DFT results

* rhombohedral tetraaluminium tricarbide (R-3m): revTPSS net spin moment 0.0 μ_B/atom
* tetragonal tantalum chromium boride Ta<sub>2</sub>CrB<sub>2</sub> (P4/mbm): r²SCAN+rVV10 E<sub>f</sub> -0.7 eV atom⁻¹
* monoclinic thallium bismuth telluride Tl<sub>3</sub>BiTe (P2<sub>1</sub>/m): r²SCAN net spin moment 0.0 μ_B/atom
* CaMg6O(AsO4)4 (R-3m): r²SCAN volumetric mass density 3.95 g/cm3, cohesion energy 4.75 eV atom⁻¹
* monoclinic titanium vanadium oxide Ti<sub>2</sub>VO<sub>4</sub> (C2/m), neutral vanadium vacancy defect (Va<sub>V</sub>): r²SCAN+U ΔM<sub>tot</sub> per vacancy -5 Bohr magnetons
* DyTl3 (Pm-3m), (111) surface: r²SCAN (remark: on (111), O next to Dy, H to Dy and Tl) r²SCAN barrier height ΔE‡ for dissociating adsorbed H<sub>2</sub>O 0.81 eV, r2SCAN TS energy for H<sub>2</sub>O dissociation relative to the gas-phase molecule and clean surface -0.068 eV
* Sc2RuRh (Fm-3m): r²SCAN+rVV10 E<sub>f</sub> -0.8 eV atom⁻¹
* orthorhombic dicalcium ruthenate (Pbca): HSE06 calculated energy band gap 1.0 eV
* rock-salt InSb (Fm-3m), (210) surface: r²SCAN+rVV10 workfunction 4.4 eV; vs expt.: InSb (F-43m): work function = 4.62 eV
* monoclinic MgLa<sub>2</sub>GeO<sub>6</sub> (P2<sub>1</sub>/c): HSE06 E<sub>f</sub> -2.9 eV atom⁻¹
* tetragonal lithium beryllium arsenide LiBeAs (P4/nmm): HSE06 calculated lowest direct bandgap 1.92 eV, calculated band gap including spin-orbit coupling 1.48 eV
* monoclinic TaN<sub>8</sub>S<sub>16</sub>As<sub>7</sub>F<sub>48</sub> (C2/m): rev-vdW-DF2 V/N 16 Å3/atom
* monoclinic C<sub>6</sub>H<sub>12</sub>O (Pc): r²SCAN+rVV10 lattice energy 87.7 kJ mol⁻¹
* orthorhombic Dy-Rh-Zn compound DyRhZn (Pnma), (210) facet: r²SCAN meta-GGA (r2SCAN) adsorption energy for *H -0.54 eV, meta-GGA (r2SCAN) adsorption energy for *S -2.181 eV, r2SCAN-calculated ΔΔE_ads(H − S) 1.64 eV
* Tl2HgSnSe4 (I-42m): DD-RSH-CAM with spin-orbit coupling calculated energy band gap 1.0 eV; vs expt.: band gap = 1.26 eV
* orthorhombic Sr-Ni-Al compound SrNiAl<sub>2</sub> (Cmcm), interstitial helium atom (He<sub>i</sub>): r²SCAN (remark: in a cell of 16 atoms) E<sub>b</sub> of one added He atom -1.17 eV, excess volume of the cell with one added He atom over the pristine cell 8.1 Å³
* rhombohedral terbium copper oxide TbCuO<sub>2</sub> (R-3m), (01-12) facet: r²SCAN adsorption energy E<sub>ads</sub> of H<sub>2</sub>O on a surface metal or metalloid cation -0.90 eV, adsorption energy E<sub>ads</sub> of NH<sub>3</sub> on a surface metal or metalloid cation -0.91 eV, relative energy of adsorption ΔE<sub>ad</sub>(H<sub>2</sub>O) − ΔE<sub>ad</sub>(NH<sub>3</sub>) at a surface metal or metalloid ion 0.01 eV
* cubic titanium antimonide Ti<sub>3</sub>Sb (Pm-3n): r²SCAN volumetric mass density 6.17 g/cm3, formation energy with respect to competing phases -31 meV/atom, cohesion energy 4.59 eV atom⁻¹, N(E<sub>F</sub>) 0.64 per eV per atom
* Hg3CdSe4 (Pmn21), (110) surface: r²SCAN+rVV10 ionization energy 5.6 eV
* rock-salt BaO (Fm-3m), metal: Al: r²SCAN onset voltage of reduction relative to aluminum 0.36 V, theoretical Al capacity of the first reduction plateau 105 mAh/g
* monoclinic Fe<sub>2</sub>Lu<sub>2</sub>P<sub>2</sub>N (C2/m): r²SCAN lowest formation energy of an A<sub>B</sub> + B<sub>A</sub> antisite defect pair 3.09 eV
* rhombohedral Sr-Au compound Sr<sub>3</sub>Au<sub>2</sub> (R-3), neutral strontium vacancy defect (Vac<sub>Sr</sub>), under strontium-rich conditions: r²SCAN energy of formation 0.7 eV
* hexagonal Y-Rh-In compound Y<sub>3</sub>Rh<sub>2</sub>In<sub>3</sub> (P-62m): r²SCAN V/N 23 Å3/atom
* α-cadmium(II) sulfate, (100) facet: r²SCAN+rVV10 specific surface energy 0.6 J m⁻²